When NbNaK₂O₄ (space group I4̄) is calculated with MACE-MPA-0 (machine-learned potential), the formation enthalpy is -2.3 eV/atom.

When ordered Ga₀.₅Al₀.₅N (space group P4/mmm) (under 12 GPa) is calculated with r²SCAN, the unit-cell parameter a is 2.884 Å, the c lattice constant is 4.082 Å, the ρ is 6.100 g/cm^3, the average nearest-neighbor distance is 2.039 Å, the shortest bond length from N to its first coordination sphere is 2.039 Å and the distance from N to its farthest first-shell neighbor is 2.041 Å.

We ran AM05 on Pt10CuNi (space group Imm2) (remark: doubtful: it includes the strain energy of another functional's geometry) and found that its formation enthalpy is 0.0 eV/atom.

When ZnPd₂Nb (space group Fmmm) (at the lattice parameters of VPd₂Zn) is calculated with LDA, the DOS within ~0.4 eV of E_F is 0.775 states/eV per atom.

When TaNb₃AsBi₃ (space group Pmm2) (uniaxially strained by -2.4% along [010]) is calculated with r²SCAN (remark: without LO-TO splitting), the maximum zone-center phonon frequency (no LO-TO splitting) is 235 1/cm.

We ran r2SCAN+D3(BJ) on AlBrI₂ (space group Cm) and found that its formation enthalpy is -1.1 eV/atom.

When manganese(II) telluride (space group Cmc2₁) is calculated with PBEsol+U, the maximum local spin moment is 4.447 Bohr magnetons. Measurements on MnTe (NiAs type, P63/mmc) find an ordered moment of 5 μB (for Mn).

We ran PET-OMat-S (machine-learned potential) on LaCuSi (space group P63/mmc) (-4.5% uniaxial strain along [11-20]) and found that its volume per atom is 21 A^3/atom. Experimentally, unstrained LaCuSi (P63/mmc) has a volume of 21.41 Å³/atom (diffraction).

We ran RS-DDH on BClBrI (space group P21/m) and found that its calculated E_g is 6.2 eV.

When AgWNbTi (space group Pmmm) is calculated with r²SCAN, the DOS within ~0.2 eV of E_F is 0.865 states/eV per atom, the average v_F is 3.652 10⁵ m/s, the Drude plasma energy ħω_p averaged over directions is 4.843 eV and the direction-averaged resistivity scaling figure of merit (ρ_0λ) is 9.453 10⁻¹⁶ Ω m².

We ran GGA-PBEsol on Ta3Ni2 (space group I4/mmm) (remark: doubtful: it relaxed to a cell whose proportions differ from the given one's by over 8%) and found that its DOS within ~0.4 eV of E_F is 0.803 states/eV per atom.

We ran PET-OMAD-S (machine-learned potential) on Mg₂CaSb₂ (space group P3̄m1) (remark: without LO-TO splitting) and found that its maximum zone-center phonon frequency (no LO-TO splitting) is 240 1/cm.